First-principles data

SrZn₂Cl₄F₂ (C2/m, no. 12) by PBEsol => average high-frequency dielectric constant 3.050, polarization-averaged long-wavelength refractive index 1.746
Ba₂SrCaO₈ (Immm, no. 71) by r2SCAN => average high-frequency dielectric constant 3.271, polarization-averaged long-wavelength refractive index 1.808
RbNa₂Sc₃Te₆ (Cm, no. 8) by PBEsol (remark: doubtful) => average high-frequency dielectric constant 9.277, polarization-averaged long-wavelength refractive index 3.046
Mg₂AgInSe₄ (I-42m, no. 121), under 4 GPa by r²SCAN+D4 => average high-frequency dielectric constant 5.619, polarization-averaged long-wavelength refractive index 2.370
SrLi₂GeS₂Se₂ (C2, no. 5), under biaxial strain of +2% in the (001) plane, other dimensions fixed by r²SCAN+D3(BJ) => average high-frequency dielectric constant 4.812, polarization-averaged long-wavelength refractive index 2.194
Ba4RhAsBrCl (P2/m), +1% uniaxial strain along [010] by PBEsol (remark: doubtful) => average high-frequency dielectric constant 7.364, polarization-averaged long-wavelength refractive index 2.714
Rb₂K₂Na₄Se₃S (I4mm, no. 107) by PBEsol => average high-frequency dielectric constant 3.902, polarization-averaged long-wavelength refractive index 1.975, optical anisotropy Δn (ne − no) -0.007
In4SiGe3O14 (R-3m) by PBEsol => average high-frequency dielectric constant 4.702, polarization-averaged long-wavelength refractive index 2.168, optical anisotropy Δn (ne − no) 0.022
SrTiO3 (P21/m) by r²SCAN+D3(BJ)-ATM => average high-frequency dielectric constant 3.368, polarization-averaged long-wavelength refractive index 1.835; vs measured: SrTiO3 (cubic perovskite, Pm-3m): electronic permittivity 5.1 (single crystal, ellipsometry); SrTiO3 (cubic, Pm-3m): refractive index 2.409 (at 589 nm, synthetic)
MgCdTe₂ (Cm, no. 8) by r2SCAN => average high-frequency dielectric constant 6.039, polarization-averaged long-wavelength refractive index 2.458
As₄SiS₈ (F-43m, no. 216) by LDA => average high-frequency dielectric constant 11.15, polarization-averaged long-wavelength refractive index 3.340, optical anisotropy Δn (ne − no) 0.000
KTaO3 (Pm-3m), +1.8% shear strain between [001] and [110] by r2SCAN => average high-frequency dielectric constant 4.911, polarization-averaged long-wavelength refractive index 2.216; vs measured: unstrained KTaO3 (Pm-3m): electronic permittivity 4.592; unstrained KTaO3 (cubic, Pm-3m): refractive index 2.24 (single crystal, at 623 nm)
Sr2GaSbO6 (I4/m) by LDA => average high-frequency dielectric constant 4.408, polarization-averaged long-wavelength refractive index 2.099, optical anisotropy Δn (ne − no) 0.005
Sn₂SeS₃ (R-3m, no. 166), biaxial ε∥ = -1.2%, (0001) plane by r2SCAN (remark: doubtful) => average high-frequency dielectric constant 6.899, polarization-averaged long-wavelength refractive index 2.627
AgCd₂InSe₂S₂ (Fmm2, no. 42) by r2SCAN (remark: doubtful) => average high-frequency dielectric constant 6.604, polarization-averaged long-wavelength refractive index 2.570
SrCa3Mg2Se6 (C2) by r2SCAN => average high-frequency dielectric constant 5.297, polarization-averaged long-wavelength refractive index 2.301
Mg₂Zn₂STe₂Se (Pm, no. 6) by LDA (remark: doubtful) => average high-frequency dielectric constant 6.665, polarization-averaged long-wavelength refractive index 2.582
HfSnO₄ (I4₁/amd, no. 141) by LDA => average high-frequency dielectric constant 4.805, polarization-averaged long-wavelength refractive index 2.192, optical anisotropy Δn (ne − no) 0.196
Sr₂Zr₃O₈ (C2/m, no. 12) by PBEsol => average high-frequency dielectric constant 3.959, polarization-averaged long-wavelength refractive index 1.990
MgCd₃Te₃Se (Pm, no. 6) by PBEsol (remark: doubtful) => average high-frequency dielectric constant 7.597, polarization-averaged long-wavelength refractive index 2.756
CaBi₂SnO₆ (R3, no. 146), +1% axial strain in the [11-20] direction by r²SCAN+D3(BJ)-ATM => average high-frequency dielectric constant 4.733, polarization-averaged long-wavelength refractive index 2.176
InGaAl₃N₅ (R3m, no. 160) by PBEsol (remark: doubtful) => average high-frequency dielectric constant 5.600, directionally averaged lattice thermal conductivity κL at 300 K 75.31 W/m-K, κL (⊥ c, 300 K) 100.7 W/m-K, c-axis κ_lat at 300 K 24.55 W/m-K, direction-averaged lattice contribution to the thermal conductivity at 300 K with every element isotopically pure 78.61 W/m-K, polarization-averaged long-wavelength refractive index 2.366
Rb₂InBr₅ (P4/mmm, no. 123) by PBEsol => average high-frequency dielectric constant 3.115, polarization-averaged long-wavelength refractive index 1.765
wurtzite GaP, biaxial ε∥ = +1.5%, (10-10) plane by PBEsol (remark: doubtful) => average high-frequency dielectric constant 10.56, polarization-averaged long-wavelength refractive index 3.250; vs measured: unstrained GaP (F-43m): electronic permittivity 9.11, refractive index 3.36 (at 640 nm)
TlPS₂Se₂ (C2, no. 5) by PBEsol (remark: doubtful) => average high-frequency dielectric constant 9.512, directionally averaged lattice thermal conductivity κL at 300 K 0.975 W/m-K, direction-averaged lattice contribution to the thermal conductivity at 300 K with every element isotopically pure 0.982 W/m-K, polarization-averaged long-wavelength refractive index 3.084
Rb₂HfBrI₅ (I4mm, no. 107), in the unit cell of Cs₂HfBrI₅ by PBEsol => average high-frequency dielectric constant 4.153, polarization-averaged long-wavelength refractive index 2.038, optical anisotropy Δn (ne − no) -0.055
Sr₂ZnTe₂F₂ (P-4m2, no. 115) by LDA => average high-frequency dielectric constant 6.062, polarization-averaged long-wavelength refractive index 2.462, optical anisotropy Δn (ne − no) -0.406, lowest zone-centre optic mode frequency (negative when imaginary) 63.95 cm⁻¹
NaBiS₂ (I4₁/amd, no. 141) by r2SCAN (remark: doubtful) => average high-frequency dielectric constant 9.463, polarization-averaged long-wavelength refractive index 3.076
Ca4AsSeSCl (I-4m2) by PBEsol (remark: doubtful) => average high-frequency dielectric constant 6.180, polarization-averaged long-wavelength refractive index 2.486
Rb₂SCl₄I₂ (I4/mmm, no. 139) by r²SCAN+D4 (remark: doubtful) => average high-frequency dielectric constant 7.250, polarization-averaged long-wavelength refractive index 2.693
H₆O₂ICl (R3m, no. 160) by PBEsol+D3(BJ) => average high-frequency dielectric constant 2.938, polarization-averaged long-wavelength refractive index 1.714, optical anisotropy Δn (ne − no) -0.118
Sr₄SeTe₂S (Cmmm, no. 65) by PBEsol => average high-frequency dielectric constant 5.719, polarization-averaged long-wavelength refractive index 2.391